Calculated properties

According to MACE-MPA-0+D3(BJ) (machine-learned potential), NaLiS2 (space group P-6m2) has a transverse elastic wave velocity in the polycrystal of 2.332 km/s and a Debye temperature from elastic constants of 295.4 K.
According to SevenNet-0+D3(BJ) (machine-learned potential), InCu₇O₄ (space group P2/m) ([001] axis strained uniaxially by -3%) (remark: doubtful: it relaxed to a cell whose proportions differ from the given one's by over 8%) has a volume of 13.1 Å3/atom.
According to PBE+D3(BJ), TaMoS2Se2 (space group P-6m2) has an E_f of -0.85 eV per atom.
At the PET-OMAD-S (machine-learned potential) level, InGaPAs (space group P3m1) (+2.25% uniaxial strain along [0001]) (remark: without LO-TO splitting) shows a maximum zone-center phonon frequency (no LO-TO splitting) of 317 1/cm.
According to PET-MAD-S 1.6 (machine-learned potential), NaCl ([001] axis strained uniaxially by +2%) has an energy difference ΔE with respect to the unstrained lattice of 1.405 meV per atom and a uniaxial stress (tension positive) of 0.984 GPa.
At the DFT (PBE) level, MgSiN₂ (space group R-3m) shows a min. optical phonon freq. at Γ (imag. as negative) of 272.6 1/cm and an average high-frequency dielectric constant of 5.176.
At the r²SCAN+SOC level, Pb₃SnTi₂O₉ (space group Cm) ([010] axis strained uniaxially by -0.5%) (remark: doubtful: the cell isn't fully relaxed) shows a directionally averaged hole effective mass (harmonic mean) of 0.658 m₀, an energy difference ΔE with respect to the unstrained lattice of 0.110 meV per atom and a uniaxial stress (tension positive) of -0.664 GPa.
At the DFT (PBEsol) level, Pb₆SSe₂Te₃ (space group C2/m) (+3.6% equibiaxial strain in (001), other strain components zero) shows an average nearest-neighbor distance of 3.129 angstrom, a minimum distance from Se to its nearest neighbors of 3.134 angstrom and a longest Se–neighbour distance in the first coordination sphere of 3.142 angstrom.
At the DFT (PBE) level, CoCuSi₂As₂ (space group R3m) (remark: doubtful: it includes the strain energy of another functional's geometry) shows an E_f of 0.11 eV per atom.
According to DFT (PBE), ZrTiInN (space group P-6m2) ((0001) biaxial strain, ε = -0.75%) has a DOS near E_F (about ±0.2 eV) of 0.489 states/eV per atom, an energy difference ΔE with respect to the unstrained lattice of 1.361 meV per atom and an average in-plane stress (tensile positive) of -1.880 GPa.
According to MACE-MPA-0 (machine-learned potential), Y₂RhZn (space group P4/mmm) ((001) biaxial strain, ε = -3%) has a volume of 21.1 Å3/atom.
According to DFT (PBEsol), Ta2O5 (space group Cmmm) (+3% uniaxial strain along [100]) has a cell parameter a of 3.961 angstrom, a b-axis length of 12.82 angstrom, a c-axis lattice parameter of 3.861 angstrom, a crystal density of 7.484 g/cm³, an average nearest-neighbor distance of 1.947 angstrom and a minimum distance from O to its nearest neighbors of 1.904 angstrom. Experiment gives unstrained Ta2O5 (phase not stated) a density of 8.2 g/cm³ (given as specific gravity).
At the DFT (PBEsol) level, Co₅PdNi₄ (space group P3m1) ((0001) biaxial strain, ε = -2.25%) shows a (0001) out-of-plane strain of 1.502 %.
At the DFT (PBE) level, rock-salt ScN (space group Fm-3m) shows a volume of 11.4 Å3/atom. In experiments on it, the volume is 10.94 Å³/atom (diffraction).
According to PBE+D3(BJ), ordered Ge₀.₅Si₀.₅O₂ (space group Cmmm) ((001) biaxial strain, ε = +2%) has an energy difference ΔE with respect to the unstrained lattice of 8.377 meV per atom and an average in-plane stress (tensile positive) of 7.698 GPa.
According to DFT (PBEsol), ordered Sn₀.₅Si₀.₅O₂ (space group C2/m) ((100) biaxial strain, ε = +1%) has a computed lowest direct bandgap of 2.692 eV.
According to DFT-LDA, wurtzite HgS (space group P6₃mc) (initial structure: wurtzite) has a volume of 24.2 Å3/atom. Experiment gives HgS (F-43m) a volume of 25.05 Å³/atom (diffraction).
At the optB86b-vdW level, ordered Al₀.₂₅In₀.₇₅Sb₀.₅P₀.₅ (space group Cmm2) (3 GPa) shows a volume of 27.5 Å3/atom.
At the DFT-LDA level, Al3As2Sb (space group Cm) (+3% biaxial strain in the (001) plane) shows a m_e* of 0.37 m₀.
At the DFT (PBE) level, PtSi₅C₅Sn (space group P3m1) (remark: doubtful: it includes the strain energy of another functional's geometry) shows an E_f of 0.06 eV per atom.
According to DFT (PBE), Ga₂ScN₃ (space group P6₃mc) has a directionally averaged hole effective mass (harmonic mean) of 0.627 m₀, an isotropic shear modulus μ (Hill approximation) of 68.58 GPa, a Young's modulus (Voigt–Reuss–Hill average) of 179.2 GPa, a c11 of 267.3 GPa and a c12 of 103.4 GPa.
According to EAM (force field), Ti₃Ta₂Al₁₁ (space group P4mm) ([100] axis strained uniaxially by +3.6%) has an energy difference ΔE with respect to the unstrained lattice of -1.688 meV per atom and a uniaxial stress (tension positive) of -1.173 GPa.
At the PET-OMAD-S+D3(BJ) (machine-learned potential) level, Zn₆S₅Se (space group P-4m2) shows an isotropic shear modulus μ (Hill approximation) of 32.16 GPa, a Young's modulus (Voigt–Reuss–Hill average) of 84.94 GPa, a c11 of 132.2 GPa, a c12 of 39.15 GPa, a c13 of 65.88 GPa and a c33 of 103.8 GPa.
According to rev-vdW-DF2, AlB₂N₃ (space group Cm) (6 GPa) has a longest Al–neighbour distance in the first coordination sphere of 1.938 angstrom and a relative volume variation of -3.589 %.
At the DFT-LDA level, B₂NP (space group P-6m2) shows a volume of 13.0 Å3/atom.
At the rev-vdW-DF2 level, RuCoSi₂ (space group P2₁) (remark: doubtful: it includes the strain energy of another functional's geometry) shows an E_f of -0.54 eV per atom.
According to BLYP+D3, Cs2Au2I3Cl3 (space group Fmm2) has a volume of 40.0 Å3/atom.
According to PW91, TiYAl₂O₆ (space group P-3m1) (shear strain of +6.75% between the [1-100] and [0001] directions) (remark: doubtful: the average over energy may be far from the value at the Fermi level itself, and can even change the other way) has a DOS near E_F (about ±0.2 eV) of 0.256 states/eV per atom.
According to HSEsol, Pb₂BiVO₆ (space group Amm2) has a computed bandgap of 2.02 eV.
According to DFT (PBE), ordered NiGe₀.₅Si₀.₅ (space group P2₁/m) ([010] axis strained uniaxially by -2%) has a cell parameter a of 5.331 angstrom, a b-axis length of 3.337 angstrom, a c-axis lattice parameter of 5.825 angstrom, a crystal density of 6.990 g/cm³, an average nearest-neighbor distance of 2.317 angstrom and a minimum distance from Si to its nearest neighbors of 2.290 angstrom.
At the DFT (PBE) level, LiAgTa2O6 (space group R3) shows a cell parameter a of 5.420 angstrom, a c-axis lattice parameter of 14.00 angstrom, a crystal density of 8.010 g/cm³, an average nearest-neighbor distance of 2.011 angstrom, a minimum distance from Ta to its nearest neighbors of 1.938 angstrom and a longest Ta–neighbour distance in the first coordination sphere of 2.089 angstrom.
At the PET-OMAD-S+D3(BJ) (machine-learned potential) level, BaAlBO₃F₂ (space group P-62c) (+1.5% [0001] uniaxial strain, lateral dimensions fixed) shows an energy difference ΔE with respect to the unstrained lattice of 0.761 meV per atom and a uniaxial stress (tension positive) of 1.374 GPa.